DFT results

Formula	Symmetry	Case	Functional	Remark	Result	lab value
NiAs-type BeTe	P63/mmc	-	WC	-	DOS within ~0.2 eV of EF 0.152 states/eV per atom; average Fermi velocity 5.539 10⁵ m/s; energy difference ΔE with respect to the zincblende phase 431.4 meV/atom	-
ZrN	P63/mmc	-	PET-OMat-S (machine-learned potential)	-	lowest zone-center optical phonon frequency (negative if imaginary) 166.2 cm⁻¹	-
zinc-blende CdSe	-	-	DFT-PBE	-	atomic volume 29.8 Å3/atom	CdSe (P63mc): volume = 28.05 Å³/atom (diffraction)
SnZrCl8	P2	-	PBE+D3(BJ)	-	E_f -1.47 eV per atom	-
HfS2	-	sheet, uniaxially strained by +2% along a shortest lattice vector	DFT-PBEsol	-	CBM depth below vacuum 5.24 eV	-
NiCo3Ru	R3m	lattice fixed to that of FeCo3Ni	DFT (r2SCAN)	-	DOS within ~0.2 eV of EF 0.925 states/eV per atom; spin polarisation near the Fermi level -28.73 %; maximum spin magnetic moment on a single atom 1.884 Bohr magnetons	-
WMo2ReS8	P3m1	+1% biaxial strain in the (0001) plane	PBE+D3(BJ)	-	DOS within ~0.4 eV of EF 0.264 states/eV per atom; spin polarisation near the Fermi level 15.75 %; maximum spin magnetic moment on a single atom 0.343 Bohr magnetons; ΔE vs. the undeformed cell 1.576 meV/atom; half-trace of the in-plane stress tensor (compression negative) 1.983 GPa	-
A-site-ordered perovskite V4Cu3CaO12	-	-	DFT-PBE	-	E_f -1.96 eV per atom	-
Sn2NiCu3Ag2	Pm	-1.2% (001) biaxial strain	PET-OMat-S (machine-learned potential)	-	ΔE vs. the undeformed cell 0.957 meV/atom; half-trace of the in-plane stress tensor (compression negative) -0.778 GPa	-
AlAuO3	C2/c	-	DFT-PBE	-	E_f -1.30 eV per atom	-
cubic HfO2	-	-	GW (G₀W₀@LDA)	-	theoretical minimum direct band gap 5.626 eV	HfO2 (monoclinic, P21/c): smallest direct gap = 5.61 eV (powder, 300 K, diffuse reflectance)
Sn2TiS4Se2	-	sheet	DFT-PBE	doubtful: the gap is so narrow that the bands may be inverted	electron effective mass 0.84 mₑ	-
FeLi2O3	C2/m	-2% (001) biaxial strain	DFT-PBEsol	-	cell parameter a 4.766 Å; b 8.247 Å; c-axis lattice parameter 4.983 Å; ρ 4.216 g/cc; average distance from each atom to its closest neighbor 1.912 Å; d_min(Li–first shell) 1.973 Å	-
MoW2O9	Cmmm	-	PET-OMAD-S (machine-learned potential)	without LO-TO splitting	highest phonon wavenumber at q = 0 (without LO–TO splitting) 948 cm⁻¹	-
Ga2In3P5	R3m	ε_[11-20] = +0.75%, uniaxial	DFT-PBEsol	-	theoretical minimum direct band gap 0.614 eV	-
BO2N	-	sheet, uniaxially strained in-plane by +0.5%, normal to a shortest lattice vector	DFT (LDA)	-	theoretical band gap 0.29 eV	-
SbTaP2I2	P-6m2	lattice fixed to that of SbTaAs2I2	r²SCAN+rVV10	-	DOS within ~0.2 eV of EF 0.490 states/eV per atom	-
monoclinic VAg3O4	-	+3% (001) biaxial strain	revTPSS	-	electron effective mass 1.40 mₑ	-
ZnLiPSe4	I-4	lattice fixed to that of LiZnPS4	hybrid DFT (HSE06)	-	theoretical band gap 2.14 eV	-
Al8P3As5	R3m	+2% (0001) biaxial strain	DFT-PBEsol	-	ε⊥ (normal to the (0001) plane) -1.056 %	-
Ni4Mo3W	P-6m2	lattice fixed to that of WMo3Ru4	DFT-PBE	-	average distance from each atom to its closest neighbor 2.737 Å; average Ni-site bond length (12 nearest neighbors) 2.758 Å	-
Co2Ni2GeSi3	Pm	on the lattice of Co2Pt2GeSi3	DFT (r2SCAN)	-	DOS within ~0.2 eV of EF 0.311 states/eV per atom	-
TiMo2Ta2C5	I4/mmm	-	LAK	-	DOS within ~0.2 eV of EF 0.398 states/eV per atom	-
Ga2InScO6	R3	-	DFT (r2SCAN)	doubtful	harmonic mean of the directional hole effective masses 1.875 mₑ	-